How well do first-principles methods describe C2H5N3OS (P21/c)?

Volume: calculated: r2SCAN+rVV10 10.12 Å³/atom | lab: 10.41 Å³/atom (100 K, diffraction); 10.42 Å³/atom (90 K, diffraction); 10.65 Å³/atom (293 K, diffraction)